At the r²SCAN+rVV10 level, tetragonal Ag2Br4Cd in I-4, tetragonal shows a shear modulus G of 2.8 GPa and a Young's modulus of 8.1 GPa.

According to DFT-PBE, trigonal Ir2P2Sr in P3121, trigonal has an average volume per atom of 18.9 Å3/atom.

At the DFT-r2SCAN level, cubic GeO6Sr2Ti in Fm-3m, cubic shows a crystal density of 5.69 g/cm^3, an energy relative to competing phases of 9 meV per atom and a cohesive energy per atom of 5.90 eV per atom.

According to DFT-PBE, Cs2KAlSb2 in Ibam has a crystal density of 3.72 g/cm^3, an energy relative to competing phases of -44 meV per atom and a cohesive energy per atom of 2.32 eV per atom.

At the DFT-r2SCAN level, orthorhombic BiGdHfO2 in Cmcm, orthorhombic shows a formation enthalpy of -2.60 eV per atom.

At the DFT-HSE06 level, tetragonal As2CuMn2Na in I41md, tetragonal shows a maximum magnetic moment on an individual atom of 4.26 μB and a μ_0M_s of 0.00 T.

At the DFT-HSE06 level, cubic BeCr4S8Zn in F-43m, cubic shows a computed lowest direct bandgap of 2.41 eV.

At the DFT-r2SCAN level, tetragonal Au2BaGe2 in I4/mmm, tetragonal shows a formation enthalpy of -0.52 eV per atom.

According to DFT-PBE, monoclinic LaPS in P21/m, monoclinic has a computed E_g of 0.30 eV.

At the DFT-r2SCAN level, tetragonal Cs2Pb4Rh in I4/mcm, tetragonal shows an average volume per atom of 43.3 Å3/atom.

At the DFT-r2SCAN level, double perovskite Ca2FeO6W in P21/c, monoclinic (remark: the magnetic order is undecided) shows a net spin moment of 0.40 μB per atom.

At the DFT-r2SCAN level, Ta5Al3B in P63/mcm shows an average volume per atom of 15.6 Å3/atom.

According to DFT-HSE06, trigonal H2HfO6P2 in P-3m1, trigonal has a computed lowest direct bandgap of 6.71 eV.

At the PBEsol+DMFT at 600 K with a fixed double counting, paramagnetic level, tetragonal Co4P2Y in P42/mnm, tetragonal (double counting: fixed, kelvin: 600) shows a band gap of the paramagnetic state from DMFT of 0.0 eV, a DMFT mass enhancement of 1.6, a Sommerfeld constant per formula unit calculated within DMFT of 32.5 mJ/(mol K²), a largest long-lived local moment of the paramagnet along a single axis from dynamical mean-field theory of 0.3 μB and a largest single-axis instantaneous local moment from dynamical mean-field theory of 1.47 μB.

At the DFT-r2SCAN level, MnNi2CuH in P4/mmm shows an average volume per atom of 9.7 Å3/atom.

At the DFT-r2SCAN level, cubic F3V in Pm-3m, cubic shows a formation enthalpy of -3.25 eV per atom. Experiment gives F3V (R-3c) a formation enthalpy of -1263 kJ/mol, or -3.272 eV/atom (quoted experimental enthalpy).

According to DFT-r2SCAN, monoclinic LaMnNiO6Y in Pc, monoclinic has a net spin moment of 0.00 μB per atom.

According to r²SCAN+rVV10, tetragonal FTl in P4/nmm, tetragonal has a crystal density of 9.12 g/cm^3, an energy relative to competing phases of -237 meV per atom and a cohesive energy per atom of 3.51 eV per atom. Experiment gives FTl (Pbcm) a density of 8.23 g/cm³ (277 K) and a cohesive energy of 582 kJ/mol (heats of formation).

At the r²SCAN+rVV10 level, rhombohedral GeH4 in R-3m, rhombohedral shows an average volume per atom of 9.1 Å3/atom.

At the r²SCAN0 level, orthorhombic BF4K in Cmcm, orthorhombic shows an average volume per atom of 15.5 Å3/atom. As measured, BF4K (Pnma) has a volume of 13.90 Å³/atom (diffraction).

According to r²SCAN+rVV10, hexagonal Au3Bi2CsK2 in P63/mmc, hexagonal has a net spin moment of 0.00 μB per atom.

According to DFT-PBE, orthorhombic Li2Rb2S4Si in C222, orthorhombic has an average volume per atom of 25.8 Å3/atom.

According to DFT-PBE, rhombohedral B15Mo4Ti in R3m, rhombohedral has a formation enthalpy of -0.36 eV per atom.

According to DFT-r2SCAN, TlAg3O3 in P2/c has an average volume per atom of 16.1 Å3/atom.

According to DFT-r2SCAN, tetragonal S2Sn in P42/mnm, tetragonal has a formation enthalpy of -0.31 eV per atom. In experiments on S2Sn (P-3m1), the formation enthalpy is -154 kJ/mol (298 K).

At the DFT-r2SCAN level, tetragonal Ga2IrO6 in P42/mnm, tetragonal shows a formation enthalpy of -1.44 eV per atom.

According to DFT-r2SCAN, hexagonal CeIrSn in P-62m, hexagonal has a maximum magnetic moment on an individual atom of 0.72 μB, a μ_0M_s of 0.03 T and an absolute value of the spin polarization at E_F of 64 %.

According to r²SCAN+rVV10, monoclinic BeO5Se2 in C2, monoclinic has an average volume per atom of 13.7 Å3/atom.

At the DD-r²SCANH with spin-orbit coupling level, monoclinic InO4Ta shows a smallest vertical gap relative to the band gap E_g, both from DD-r2SCANH of 0.18 eV.

According to r²SCAN+D3, rhombohedral H6MgO6Pt in R3, rhombohedral has a crystal density of 4.92 g/cm^3 and an energy relative to competing phases of -7 meV per atom.

At the r²SCAN+rVV10 level, orthorhombic AgI4MgRb in I222, orthorhombic shows a crystal density of 4.29 g/cm^3 and a cohesive energy per atom of 2.74 eV per atom.

According to DFT-PBE, hexagonal BaBiRh in P63/mmc, hexagonal has an average volume per atom of 31.3 Å3/atom.